Computed values

When rock-salt CsF (space group Fm-3m) (at 3 GPa) is calculated with DFT (LDA), the V/N is 23.1 Å^3/atom. In the lab, CsF (Fm-3m) at ambient pressure shows a volume of 27.11 Å³/atom (diffraction).
When Pb2Zr2P3Cl3 (space group P-6m2, hexagonal) is calculated with DFT-PBE, the V/N is 23.1 Å^3/atom.
We ran MACE-MPA-0+D3(BJ) (machine-learned potential) on MgCdZnO3 (space group Cm, monoclinic) (+2% [001] uniaxial strain) and found that its V/N is 13.4 Å^3/atom.
We ran r2SCAN+D3(BJ) on LaAgO2 (space group R-3m) (at 10 GPa) and found that its V/N is 17.6 Å^3/atom.